B2CLaRh2 [I4/mmm] / LDA / E_form: -0.61 eV/atom
MgScZnSn [F-43m] / PBEsol / DOS near EF (about ±0.2 eV): 0.758 states/eV per atom / mean carrier speed at the Fermi energy: 4.998 10⁵ m/s / elastic stiffness constant C11: 49.96 GPa / elastic stiffness constant C12: 69.16 GPa / elastic stiffness constant C44: 19.14 GPa / ħω_p (directional average): 5.823 eV
AlInSe3 [C2/m] / SevenNet-l3i5+D3(BJ) (machine-learned potential) (remark: without LO-TO splitting) / maximum zone-center phonon frequency (no LO-TO splitting): 383 1/cm
Ti3TeO5 [P31m] / r2SCAN+D3(BJ)-ATM (remark: doubtful) / me*: 2.38 m₀
Gd2O2Se [P-3m1] / RS-DDH / calculated band gap Eg: 3.22 eV; vs expt.: band gap 3.6 eV (powder)
CdPb2S5Sn2 [R-3m], (0001) biaxial strain, ε = -1.5% / PET-MAD-S 1.6 (machine-learned potential) / strain-induced change in total energy: 2.776 meV per atom / average in-plane normal stress (+ tensile, − compressive): -1.212 GPa
Hg6S2SeTe3 [P1] / HISS / calculated Eg^dir: 0.307 eV
HfNbZn6 [P4/mmm] / PBEsol / intrinsic resistivity at 300 K: 26.4 uOhm cm
ordered W0.5Mo0.5S1.75Se0.25 [P3m1], (0001) biaxial strain, ε = -0.75% / SCAN+rVV10 / average in-plane normal stress (+ tensile, − compressive): -2.239 GPa
K2Se [Fdd2] / RS-DDH / calculated Eg^dir: 3.858 eV
rutile GeO2 [P4_2/mnm], +4.5% [001]/[110] shear strain / rigid-ion Morse (force field) (remark: without LO-TO splitting) / maximum zone-center phonon frequency (no LO-TO splitting): 978 1/cm; vs expt.: unstrained GeO2 (rutile, P42/mnm): highest zone-centre phonon 870 cm⁻¹ (single crystal, nonpolarized backscattering Raman)
ordered Sc0.5Ga0.25Al0.25N [C2/m], P = 2 GPa / PET-OMat-S+D3(BJ) (machine-learned potential) / V/N: 10.0 Å3/atom
MgAl2O4 spinel [Fd-3m], -1% uniaxial strain along [110] / PBEsol / lowest zone-center optical phonon frequency (negative if imaginary): 250.6 1/cm / direction-averaged optical dielectric constant: 3.112 / directionally averaged long-wavelength refractive index: 1.764; vs expt.: unstrained MgAl2O4 (Fd-3m): electronic permittivity 3 (square of refractive index); unstrained MgAl2O4 (cubic spinel, Fd-3m): refractive index 1.72 (ceramic)
ordered KSn0.5Ge0.5Br3 [R3], constrained to the Ag2SnGeBr6 lattice / r²SCAN (remark: doubtful) / directionally averaged long-wavelength refractive index: 2.275
C3Nb3Zr [R3m], P = 3 GPa / r²SCAN / lowest zone-center optical phonon frequency (negative if imaginary): 64.62 1/cm
AgGaMg2Te4 [I-42m], +3% strain applied along the [001] axis / TM / strain-induced change in total energy: 1.707 meV per atom / σ (uniaxial, tension positive): 0.701 GPa
GaPRu2 [P4/mmm] / r²SCAN / E_form: -0.40 eV/atom
InAl7As5P3 [R3m] / r²SCAN / me*: 0.33 m₀
Mg2Zn3S3Te2 [R3m], +1% uniaxial strain along [1-100] / CAM-B3LYP (remark: doubtful: the k-mesh, or the interpolation on it, may be too coarse) / calculated Eg^dir: 4.873 eV
ordered Ba1.5Sr0.5SnS4 [C2] / BEEF-vdW / V/N: 30.7 Å3/atom
SnTi2Zn2 [Cmmm] / vdW-DF3-opt1 / DOS near EF (about ±0.2 eV): 0.703 states/eV per atom
Al4AsS3 [I4/mmm] / r²SCAN / V/N: 17.3 Å3/atom
AlCTiY2 [P4/mmm] / rSCAN (remark: doubtful: it includes the strain energy of another functional's geometry) / mixing enthalpy with respect to Pm-3m Y3AlC and Pm-3m Ti3AlC: 109.3 meV per atom
IrRh [P-6m2] / HISS / calculated band gap Eg: 0.00 eV
Bi3GaIn2 [I-4m2] / PBEsol / elastic stiffness constant C33: 51.17 GPa / elastic stiffness constant C44: 19.65 GPa / Poisson's ratio νH in the Hill approximation: 0.324 / polycrystalline longitudinal elastic wave velocity vl: 2.838 km/s / polycrystalline shear wave velocity: 1.448 km/s / ΘD (elastic): 146.6 K
C2NbTaW [P2/m] / HSE12s / V/N: 12.2 Å3/atom
tetragonal perovskite NbO3Sr [I4/mcm] / r2SCAN+rVV10 (remark: doubtful: it includes the strain energy of another functional's geometry) / E_form: -3.09 eV/atom
Al2C2Sr [P-3m1] / PBEsol / ΘD (elastic): 702.6 K
ordered Hg0.25Mg0.5Zn0.25Se0.25Te0.75 [Amm2] / PET-MAD-S 1.6 (machine-learned potential) / V/N: 31.1 Å3/atom
Ag2MgSe4Sn [P-42m] / HSE06 / calculated Eg^dir: 0.981 eV
MoW2 [Cmme] / r²SCAN / DOS near EF (about ±0.2 eV): 0.466 states/eV per atom / ħω_p (directional average): 7.528 eV / directionally averaged resistivity–mean free path product: 8.058 10⁻¹⁶ Ω m²
Al2O7Si2 [C2/m] / vdW-DF-cx / reciprocal of the direction-averaged inverse hole effective mass: 2.173 m₀